| compound | symmetry | system | functional | remark | calculated E_gap [eV] | experiment |
|---|---|---|---|---|---|---|
| LuBiAl2O6 | P4/mmm | at 5 GPa | HSE06@PBE | - | 4.42 | - |
| Pt3S4Se2 | P-3m1, trigonal | - | rVV10 | - | 0.00 | - |
| quartz (SiO2) | P3_121, trigonal | - | GW (G₀W₀@PBE) | - | 8.83 | band gap = 9.0 eV (quartz, approximate) |
| TiFe2BaO6 | R3, rhombohedral | - | DFT-HSE06 | - | 3.06 | - |
| cubic PbCsBr3 | Pm-3m, cubic | applied [001]–[110] shear of +3.6% | DFT-PBEsol | - | 1.39 | - |
| SnGeSiN4 | P21/m | - | revPBE+D3(BJ) | - | 2.01 | - |
| B13N2 | R-3m, rhombohedral | at 16 gigapascals | DFT-PBEsol | - | 0.00 | - |
| TiBaTe2H2 | Pmm2, orthorhombic | (100) biaxial strain, ε = +1.5% | HSE03 | - | 0.41 | - |
| zabuyelite (Li2CO3) | C2/c | - | DFT-PBE | - | 5.07 | optical gap = 7.5 eV (roughly, between 7.1 and 7.6 eV by the onset's assumed shape, at 295 K, by reflection electron energy loss spectroscopy) |
| antifluorite K2O | Fm-3m | +1.6% uniaxial strain along [111] | GW (G₀W₀@PBE) | - | 3.24 | - |
| LaPd2Si | R-3m | - | DFT-PBE | - | 0.00 | - |
| Mg4Sb2Se | P4/mmm, tetragonal | - | r2SCAN+rVV10 | - | 0.00 | - |
| CoFeMn2 | Pmm2, orthorhombic | ε = +2% along [001], all other strain components zero | DFT (LDA) | doubtful | 0.00 | - |
| V6GaSi | Pm-3 | +3% biaxial strain in the (001) plane | AM05 | - | 0.00 | - |
| Zr2SiPb | Pmn21 | - | DFT-HSE06 | - | 0.00 | - |
| FeMnTi2 | P4/mmm, tetragonal | (001) biaxial strain, ε = +2.25% | DFT-PBE | - | 0.00 | - |
| Al6Mn | Cmcm, orthorhombic | - | DFT-PBE | - | 0.00 | band gap = 0 eV (metallic, no gap) |
| NbTaSc2O8 | I-4, tetragonal | (001) biaxial strain, ε = -3% | DFT-PBEsol | - | 3.45 | - |
| Pt3CoGeSi3 | Pm, monoclinic | at 8 gigapascals | WC | - | 0.00 | - |
| InGaAsSb | R3m | at 6 GPa | mBJ | - | 0.87 | - |
| LiF2 | Cmce, orthorhombic | lattice fixed to that of AgF2 | r2SCAN+rVV10 | - | 0.00 | - |
| Mo3WS6Se2 | Pm, monoclinic | +1% [010] uniaxial strain | r2SCAN+D3(BJ) | - | 0.94 | - |
| hexagonal Na2CO3 | - | +4.5% biaxial (0001) strain at constant perpendicular cell length | HSE06@PBE | - | 4.73 | - |
| Si8C7Ge | Pm, monoclinic | -1.2% [001] uniaxial strain | DFT-PBE | - | 0.00 | - |